DFT results

Q: What does DD-PBE0 give for potassium thallium vanadium selenide (K2TlVSe4) (I-42m, #121) (+2% uniaxial deformation along [001], cell otherwise fixed)?
A: The computed bandgap is 2.5 eV.

Q: What does DD-r²SCANH give for Hf2SnS4Se2 (P-3m1, #164) (+1.8% [0001]/[1-100] shear strain)?
A: The computed bandgap is 1.5 eV.

Q: What does hybrid DFT (HSE06) give for Cd2Sn2P3Sb (C2, #5) ((010) in-plane biaxial strain of +3%)?
A: The computed bandgap is 0.5 eV.

Task: estimate the LC-ωPBE result for Ag2ZnSnS4 (I-4) (at 8 GPa).
Answer: computed bandgap 6.9 eV

Task: estimate the HISS+SOC result for the Sr-Au-Al compound Sr2AuAl (R3m, #160).
Answer: computed bandgap 0.0 eV

Task: estimate the GW (G0W0 from HSE06) result for NaBiSSe (R3m, #160).
Answer: computed bandgap 2.2 eV

Q: What does PBEsol+D3 give for InBN2 (P-4m2)?
A: The computed bandgap is 0.8 eV.

Task: estimate the DFT (r2SCAN) result for Al2BAs3 (P3m1, #156) (+0.5% [0001] uniaxial strain).
Answer: computed bandgap 0.7 eV

Q: What does hybrid DFT (HSE06) give for Pb5S2Se2Te (R3m, #160) (+1% [0001] uniaxial strain)?
A: The computed bandgap is 0.8 eV.

Task: estimate the hybrid DFT (HSE06) result for the Ti-Ni-Cu-Al compound TiNiCuAl (P-6m2, #187) (in the ZrNiCuAl lattice).
Answer: computed bandgap 0.0 eV

In experiments on unstrained ZnTe (phase not stated), the band gap is 2.26 eV (300 K, direct; zincblende and wurtzite not distinguished).
Task: estimate the DFT (LDA) result for zinc telluride (ZnTe) (P6_422, #181) ((11-20) in-plane biaxial strain of -2.4%).
Answer: computed bandgap 0.4 eV

Task: estimate the hybrid DFT (HSE06) result for tin mercury sulfide (SnHgS2) (P3m1, #156) (remark: doubtful: two programs disagree under PBEsol).
Answer: computed bandgap 0.5 eV

Experiment gives B (phase not stated) a band gap of 1.5 eV (approximate).
Q: What does DFT (r2SCAN) give for alpha-B?
A: The computed bandgap is 1.6 eV.

Q: What does hybrid DFT (HSE06) give for the Cr-Ni-Ag compound CrNi2Ag (P4/mmm, #123)?
A: The computed bandgap is 0.0 eV.

Experiment gives unstrained PtGe (B31, Pnma) a band gap of 0 eV (a metal, no gap).
Q: What does SCAN+rVV10 give for PtGe (Imm2) (on the lattice of SnGe)?
A: The computed bandgap is 0.0 eV.

Experimentally, unstrained LaAlO3 (R-3c) has a band gap of 5.6 eV (single crystal, optical measurement).
Task: estimate the r²SCAN0 result for rhombohedral LaAlO3 (R-3c) (+0.75% shear strain between [1-100] and [11-20]) (remark: doubtful: the cell may not be fully relaxed).
Answer: computed bandgap 6.3 eV